We ran LC-ωPBE on In6NP2As3 in P3m1 (biaxial ε_∥ = +1%, (0001) plane) and found that its cell volume per atom is 24.2 Å3/atom. We ran r2SCAN+D3(BJ)-ATM on RbCsAuBi in Ama2 and found that its cell volume per atom is 41.1 Å3/atom. When Cd4STeSe2 in Pc is calculated with HISS, the cell volume per atom is 29.0 Å3/atom. When BAs (F-43m) is measured, the volume is 13.63 Å³/atom (diffraction). When wurtzite boron monoarsenide in P63mc is calculated with PET-OMAD-S+D3(BJ) (machine-learned potential), the cell volume per atom is 13.3 Å3/atom. When CsRb2Au3Br6 in C2/m is calculated with GGA-PBEsol, the cell volume per atom is 50.5 Å3/atom. We ran PET-MAD-S 1.6 (machine-learned potential) on L10 PtPd and found that its cell volume per atom is 15.1 Å3/atom. We ran HSE06 on YSc4AlN6 in Pmmm and found that its cell volume per atom is 11.4 Å3/atom. In experiments on TaSe2 (P63/mmc), the volume is 21.58 Å³/atom (diffraction). When 3R-tantalum(IV) selenide in R3m is calculated with vdW-DF3-opt2, the cell volume per atom is 21.9 Å3/atom. When InBPAs in Pmm2 is calculated with r²SCAN, the cell volume per atom is 19.0 Å3/atom. When Mg2SiGeSb4 in I-4 is calculated with r2SCAN+rVV10, the cell volume per atom is 30.5 Å3/atom. When SnGe4C in I-4m2 (P = 2 GPa) is calculated with LDA, the cell volume per atom is 19.1 Å3/atom. We ran SevenNet-0 (machine-learned potential) on Cd3ZnSe4 in R3m and found that its cell volume per atom is 28.3 Å3/atom. We ran GGA-PBEsol on Sn2HfGeN4 in Cm (+3% axial strain in the [010] direction) and found that its cell volume per atom is 15.5 Å3/atom. We ran SCAN+rVV10 on AuAlSnS4 in I-4 and found that its cell volume per atom is 22.8 Å3/atom. We ran MACE-MPA-0 (machine-learned potential) on Sr2Ca2SbBiO in I4mm and found that its cell volume per atom is 28.9 Å3/atom. We ran r²SCAN on GaIn4As5 in Cm and found that its cell volume per atom is 27.3 Å3/atom.